B2Nb5Si T2 phase by GGA-PBE => cell volume per atom 14.3 Å3/atom
HfNF (space group P4/nmm) by GGA-PBE => cell volume per atom 13.8 Å3/atom
barium hexafluorosilicate (space group R-3m) by r²SCAN => cell volume per atom 13.1 Å3/atom [experiment: volume = 13.08 Å³/atom (diffraction)]
Mg3Ni7B2 (space group R-3m) by r²SCAN => cell volume per atom 11.6 Å3/atom
Bi4I2O11Th3 (space group Cm) by r²SCAN+rVV10 => cell volume per atom 18.2 Å3/atom
IrNaRhSb2 (space group P4/nmm) by r²SCAN => cell volume per atom 23.1 Å3/atom
bismuth iron chromium oxide (space group R3) by r²SCAN+U => cell volume per atom 12.3 Å3/atom
Ni3Sb (space group Pmmn) by GGA-PBE => cell volume per atom 13.0 Å3/atom [experiment: volume = 13.02 Å³/atom (diffraction)]
BeGa2Mn4Ti (space group R3m) by r²SCAN => cell volume per atom 13.7 Å3/atom
Ag2F15V2 (space group P-1) by r²SCAN+U => cell volume per atom 17.2 Å3/atom
Hg2S (space group P3_121) by HSE06+D3 => cell volume per atom 24.4 Å3/atom
BaF6Mo (space group Fm-3m) by r²SCAN+U => cell volume per atom 23.7 Å3/atom
Ca4Ag4Cd (space group I4/mmm) by r²SCAN => cell volume per atom 27.2 Å3/atom
Li4O8Ti3 (space group C2) by r²SCAN => cell volume per atom 9.5 Å3/atom
CuI3Mg (space group C222) by r²SCAN+rVV10 => cell volume per atom 34.0 Å3/atom
ZrH (space group R-3m) by r²SCAN => cell volume per atom 13.3 Å3/atom [experiment: ZrH (P42/mmc): volume = 13.01 Å³/atom (diffraction)]